Simulation summary

When CuAu-ordered GaInSb₂ is calculated with PBEsol, the mean atomic volume is 31.5 Å3/atom.
We ran rigid-ion Morse (force field) on Zr₃GeO₈ (space group I4̄2m) (+2% uniaxial strain along [110]) and found that its mean atomic volume is 11.1 Å3/atom. Experimentally, unstrained Zr3GeO8 (I-42m) has a volume of 10.91 Å³/atom (diffraction).
When Hf5NbC6 (space group C2/m) (+2% biaxial strain in the (001) plane) is calculated with r2SCAN, the mean atomic volume is 12.6 Å3/atom.
When AlGaPSb (space group Pmm2) is calculated with PBE, the mean atomic volume is 25.3 Å3/atom.